Computed values

In experiments on Nb1 O4 Sb1 (Pna21), the volume is 13.47 Å³/atom (diffraction).
Task: estimate the HISS result for Nb1 O4 Sb1 in Cmc21, orthorhombic.
Answer: cell volume per atom 13.7 Å³/atom